Calculated properties

## FeSr<sub>2</sub>AsO<sub>6</sub> in Fm-3m, #225
r²SCAN results
maximum local magnetic moment: 3.86 μ_B
saturation magnetization: 0.00 T
energy of the lowest non-ferromagnetic order relative to the ferromagnetic state: -83 meV per magnetic atom

## ScTeI in Pmmn, #59
r2SCAN+D4 results
enthalpy of formation: -1.4 eV per atom

## Rh<sub>2</sub>UGe<sub>2</sub> in P4/nmm, #129, spin-restricted
r²SCAN results
volumetric mass density: 11.35 g/cc
atomisation energy per atom: 5.36 eV per atom
DOS(E<sub>F</sub>): 0.799 per eV per atom

## sulvanite-type VCu<sub>3</sub>Te<sub>4</sub> in P-43m, #215
r²SCAN results
volumetric mass density: 6.06 g/cc
energy above the convex hull of competing phases: -57 meV atom⁻¹
atomisation energy per atom: 3.48 eV per atom

## CaNaC<sub>8</sub> in Cmmm, #65
r2SCAN+rVV10 results
volumetric mass density: 2.65 g/cc
energy above the convex hull of competing phases: 95 meV atom⁻¹
atomisation energy per atom: 6.48 eV per atom
DOS(E<sub>F</sub>): 0.19 per eV per atom

## Nb2Ni21B6 in Fm-3m
r²SCAN results
cell volume per atom: 10 Å3/atom

## TiAlKO<sub>4</sub> in P31c, #159
r²SCAN results
computed energy band gap: 5.0 eV

## PdCoSb<sub>4</sub> in P2/m, #10
r²SCAN results
net magnetic moment μ: 0.0 μ_B/atom

## (C<sub>3</sub>H<sub>10</sub>N)(BF<sub>4</sub>) in P2<sub>1</sub>/m, #11
r2SCAN+rVV10 results
net magnetic moment μ: 0.0 μ_B/atom

## MnMg<sub>2</sub>NaO<sub>4</sub> in P4/mbm, #127
GGA-PBE results
cell volume per atom: 10 Å3/atom

## IrRhEu in Imma, #74
r2SCAN+U, with Eu²⁺ and U = 5 eV results
position of the lowest unoccupied 4f level (r2SCAN+U): 9.0 eV
top of the occupied 4f states (r2SCAN+U): -0.7 eV

## Ni3ZnAl2 in P-3m1
GGA-PBE results
modulus of rigidity: 54 GPa
Young's modulus: 144 GPa

## double perovskite NbLuBa<sub>2</sub>O<sub>6</sub>
HSE results
computed smallest direct band-gap energy E<sub>g</sub>,dir: 4.54 eV

## Bi<sub>2</sub>O<sub>2</sub>S in P-3m1, #164
r2SCAN+rVV10 results
volumetric mass density: 8.76 g/cc
energy above the convex hull of competing phases: 48 meV atom⁻¹
atomisation energy per atom: 3.84 eV per atom

## IrSi<sub>3</sub>As<sub>3</sub> in Cm, #8
HSE results
computed smallest direct band-gap energy E<sub>g</sub>,dir: 2.04 eV
experiment: smallest direct gap = 1.55 eV (powder, diffuse reflectance)

## InAu<sub>3</sub> in P6<sub>3</sub>/mmc, #194
r²SCAN results
net magnetic moment μ: 0.0 μ_B/atom

## Cs4KLiFe2F12 in R-3m
r2SCAN+U results
remark: the magnetic order is undecided
maximum local magnetic moment: 4.06 μ_B
saturation magnetization: 0.00 T
energy of the lowest non-ferromagnetic order relative to the ferromagnetic state: 0.0 meV per magnetic atom

## Al<sub>4</sub>NiEu in Pmma, #51
r²SCAN results
cell volume per atom: 18 Å3/atom

## CeTh2O6 in P-3m1
r²SCAN results
net magnetic moment μ: 0.0 μ_B/atom

## Fe<sub>3</sub>W<sub>2</sub>Nb<sub>2</sub> in P6/mmm, #191
r²SCAN results
maximum local magnetic moment: 2.34 μ_B
saturation magnetization: 0.00 T
magnitude of the spin polarisation P at the Fermi energy: 0.0 %
energy of the lowest non-ferromagnetic order relative to the ferromagnetic state: -25 meV per magnetic atom

## orthorhombic InS
a fit to the RPA's screening (on r2SCAN's bands) results
screening wave vector: 1.24 Å⁻¹

## TlOsSc<sub>2</sub> in P4/mmm, #123
r²SCAN results
volumetric mass density: 10.19 g/cc
atomisation energy per atom: 5.06 eV per atom
DOS(E<sub>F</sub>): 0.31 per eV per atom

## MoHgF<sub>6</sub> in R-3, #148
r2SCAN+U results
net magnetic moment μ: 0.0 μ_B/atom

## NaIn5Se5S3 in R3m
HSE results
Heyd–Scuseria–Ernzerhof (HSE06) energy gap E<sub>g</sub>: 0.85 eV